Simulation summary

| Compound | Space group | Theory | Cell volume per atom [Å³ per atom] | measured |
|---|---|---|---|---|
| orthorhombic CaCl2 | #58 | r2SCAN+D3 | 27.4 | volume = 28.09 Å³/atom (diffraction) |
| cubic FeCr2O4 | #227 | r2SCAN | 10.4 | volume = 10.50 Å³/atom (diffraction) |
| α-Sm | #166 | revTPSS | 32.5 | volume = 33.12 Å³/atom (diffraction) |
| rhombohedral CuFeO2 | - | vdW-DF2 | 12.4 | volume = 11.41 Å³/atom (diffraction) |
| α-CaSiN2 | - | LDA | 11.7 | volume = 12.11 Å³/atom (150 K, diffraction) |
| B1 PbS | - | PBEsol, at 300 K with vibrations, on the crystal relaxed again in that | 26.2 | volume = 25.91 Å³/atom (150 K, diffraction) |
| claudetite (As2O3) | P21/c | PBEsol | 15.7 | volume = 15.30 Å³/atom (diffraction) |
| triclinic Hg7InS6Cl5 | #2 | r2SCANh | 26.1 | volume = 25.02 Å³/atom (293 K, diffraction) |
| cubic Cu2NiSn | #225 | revPBE | 14.4 | volume = 13.26 Å³/atom (diffraction) |
| orthorhombic ZrSi2 | #63 | rev-vdW-DF2 | 16.7 | volume = 16.79 Å³/atom (diffraction) |
| defect chalcopyrite HgGa2S4 | I-4 | vdW-DF2 | 25.3 | volume = 22.21 Å³/atom (diffraction) |
| monoclinic Cs3Nb2AsSe11 | #9 | vdW-DF3-opt2 | 30.7 | volume = 31.08 Å³/atom (diffraction) |
| beta-SrCN2 | #166 | PBE | 17.5 | volume = 17.12 Å³/atom (293 K, diffraction) |
| B33 ZrPd | - | HSE06 | 18.9 | - |
| rock-salt TaC | Fm-3m | vdW-DF2 | 11.8 | volume = 11.04 Å³/atom (diffraction) |
| sulvanite Cu3NbSe4 | #215 | AM05 | 22.2 | - |
| tetragonal TlInSe2 | I4/mcm | r2SCAN+rVV10, at 300 K with vibrations | 28.5 | volume = 27.90 Å³/atom (diffraction) |
| rock-salt HfN | #225 | MS2 | 11.4 | volume = 11.53 Å³/atom (diffraction) |
| K2WO4 | C2/m | AM05 | 18.9 | volume = 18.36 Å³/atom (diffraction) |
| orthorhombic LaAu | #62 | PBE0 | 27.9 | - |
| cubic Sr2AlNbO6 | #225 | RPBE | 12.4 | - |
| monoclinic Pb5S2I6 | #12 | AM05 | 37.2 | volume = 35.26 Å³/atom (diffraction) |
| cubic ZrB12 | #225 | HSE06+D3 | 7.5 | volume = 7.82 Å³/atom (293 K, diffraction) |
| PbFCl-type LaOCl | - | PBE0 | 19.6 | volume = 19.47 Å³/atom (293 K, diffraction) |